DFT results

1. tetragonal Ni2SeO (#123): DFT (PBEsol) V/N 12.1 Å3/atom
2. orthorhombic perovskite SrZrO3 (#62), uniaxial [010] strain of +0.75%: PET-OMat-S+D3(BJ) (machine-learned potential) V/N 13.9 Å3/atom [lab value: unstrained SrZrO3 (Pnma): volume 13.79 Å³/atom (diffraction)]
3. monoclinic Ge2SiN4 (#9), (100)-plane biaxial strain: -1.5%: DFT (PBEsol) V/N 10.5 Å3/atom
4. A15 Mo3Ga: DFT-LDA V/N 14.7 Å3/atom [lab value: volume 15.11 Å³/atom (300 K, diffraction)]